Simulation summary

| compound | space group | system | theory | remark | work function Φ [eV] | experimental value |
|---|---|---|---|---|---|---|
| body-centered cubic K (111) surface | - | 7.6 Å film | DFT (PBE) | - | 2.18 | K (Im-3m): work function = 2.29 eV (polycrystal, photoelectric effect) |
| CoCuGa3 | P3m1 | (11-20) surface, 8.2 Å film | DFT (PBEsol) | - | 4.79 | - |
| L10 NiCu (101) surface | - | 10.0 Å film | DFT (PBE) | - | 4.99 | - |
| PtHg2GaPb2 | R-3m | (11-20) surface, 9.5 Å film | DFT (r2SCAN) | - | 4.20 | - |
| NiFe (001) surface | P2/m | 6.2 Å film | DFT (PBE) | - | 4.81 | - |
| tetragonal FeTe | P4/nmm | sheet, 1 layer | PBE+D3(BJ) | - | 4.18 | FeTe (P4/nmm): work function = 4.43 eV (film, 10 layers, (001) face, UPS) |
| TiVSi$_4$ (010) surface | Amm2 | 3.5 Å film | DFT (PBEsol) | - | 4.58 | - |
| TaW | - | (100) film, about 11 Å thick | DFT (PBEsol) | - | 4.15 | - |
| CsCl-type RuSi (110) surface | Pm-3m | 12.3 Å film | DFT (PBE) | - | 4.94 | - |
| PbSnO2 | P4mm | sheet, 4 layers | DFT-LDA | doubtful | 5.55 | - |
| CoAuAl$_3$ (11-20) surface | P3m1 | 8.2 Å film | DFT (PBE) | - | 4.63 | - |
| AgCu$_2$Sn (100) surface | Ama2 | 8.9 Å film | PBEsol+D3(BJ) | - | 4.56 | - |